low-cristobalite gallium phosphate by r2SCAN → ε∞ 2.46, wavenumber of the lowest optical phonon at the Γ point 65 cm-1, wavenumber of the highest vibrational mode at the Brillouin zone center with TO–LO splitting 1209 cm-1 [measured: GaPO4 (P3121): electronic permittivity = 2.57 (optical)]